Calculated properties

As measured, HgSe (F-43m) at ambient pressure has a volume of 27.98 Å³/atom (diffraction). When zinc-blende HgSe (at p = 2 GPa) is calculated with PET-MAD-S 1.6 (machine-learned potential), the volume is 28.7 Å³/atom. When CoNiSi4 (R-3m) is calculated with MACE-MPA-0 (machine-learned potential), the volume is 13.1 Å³/atom. We ran r²SCAN on SiGe (Pmma) and found that its volume is 21.3 Å³/atom. We ran MACE-MPA-0 (machine-learned potential) on RhCo4Ag (P-6) (biaxial ε∥ = +4.5%, (10-10) plane) and found that its volume is 13.6 Å³/atom. When BaZrS3 (P63/mmc) is calculated with r²SCAN, the volume is 25.8 Å³/atom. When Ge7Si3 (R3m) (-0.5% biaxial strain in the (11-20) plane) is calculated with SevenNet-l3i5 (machine-learned potential), the volume is 22.5 Å³/atom. Experimentally, PtBi (P63/mmc) at ambient pressure has a volume of 22.13 Å³/atom (diffraction). We ran rev-vdW-DF2 on NiAs-type PtBi (P63/mmc) (at 4.5 GPa) and found that its volume is 23.1 Å³/atom. When unstrained LaTa3O9 (Pnma) is measured, the volume is 12.11 Å³/atom (diffraction). When LaTa3O9 (C2/m) (+1.6% uniaxial strain along [001]) is calculated with SevenNet-0 (machine-learned potential), the volume is 14.5 Å³/atom. When V2SnGe (Pmmm) (at p = 8 GPa) is calculated with PET-OMat-S (machine-learned potential), the volume is 15.4 Å³/atom. When 3R-InSe (at p = 1.5 GPa) is calculated with PET-OMAD-S+D3(BJ) (machine-learned potential), the volume is 26.3 Å³/atom. We ran optB88-vdW on CrVS2Se2 (P3m1) and found that its volume is 18.8 Å³/atom. We ran SevenNet-l3i5 (machine-learned potential) on CsLiCrO4 (F-43m) and found that its volume is 20.4 Å³/atom. When HfCo5NiGe6 (Cmm2) (uniaxially strained by +0.75% along [100]) is calculated with PBEsol, the volume is 12.8 Å³/atom. We ran PBEsol on Ni2PtCuAl2 (P-4m2) and found that its volume is 15.0 Å³/atom. When Al3PAs2 (I-4m2) is calculated with MACE-MPA-0 (machine-learned potential), the volume is 22.4 Å³/atom. When Cs3La3Si2I4 (Cc) (biaxial ε∥ = -0.5%, (001) plane) is calculated with PET-MAD-S 1.6 (machine-learned potential), the volume is 43.9 Å³/atom. When α-Mg3Bi2 (P-3m1) is calculated with SevenNet-l3i5 (machine-learned potential), the volume is 28.9 Å³/atom. We ran PBEsol on Y2InN3 (P-3m1) (at 5 GPa) and found that its volume is 13.3 Å³/atom. When VPtSSe3 (P3m1) (biaxial ε∥ = -1.5%, (0001) plane) is calculated with PBE+D3(BJ), the volume is 19.1 Å³/atom. When unstrained HfSiO4 (I41/amd) is measured, the volume is 10.73 Å³/atom (diffraction). We ran MACE-MPA-0 (machine-learned potential) on HfSiO4 (Fmmm) (biaxial ε∥ = +2.4%, (100) plane) and found that its volume is 24.5 Å³/atom. In experiments on unstrained PtGa2 (Fm-3m), the volume is 17.21 Å³/atom (diffraction). When fluorite-type PtGa2 (Fm-3m) (biaxial ε∥ = +1.6%, (001) plane) is calculated with LDA, the volume is 17.0 Å³/atom. We ran LDA on NiSBr (Pmmn) and found that its volume is 18.9 Å³/atom. We ran PET-MAD-S 1.6 (machine-learned potential) on Cs2LiLaCl6 (P4/mmm) (biaxial ε∥ = -2%, (001) plane) and found that its volume is 30.4 Å³/atom. We ran rigid-ion Morse (force field) on MgZnO2 (P3m1) (P3m1 order with 25% unlike pairs) and found that its volume is 11.8 Å³/atom. When V3Al (Pm-3n) is calculated with PBEsol, the volume is 13.4 Å³/atom. We ran LDA on HgZn3Te4 (Amm2) (uniaxially strained by -3% along [010]) and found that its volume is 28.6 Å³/atom. We ran GFN1-xTB (tight binding) on SiSn (P3m1) (at p = 4 GPa) and found that its volume is 25.9 Å³/atom. We ran r²SCAN on WMoO6 (P21) and found that its volume is 13.8 Å³/atom. We ran GFN1-xTB (tight binding) on Si2GeSn (P3m1) (at p = 4 GPa) and found that its volume is 23.7 Å³/atom. We ran optB86b-vdW on InGaSeTe (P-3m1) and found that its volume is 30.1 Å³/atom. We ran PET-MAD-S 1.6 (machine-learned potential) on TaNbP2 (Cm) (at p = 6 GPa) and found that its volume is 15.3 Å³/atom. We ran r²SCAN on TiGe (F-43m) and found that its volume is 24.6 Å³/atom.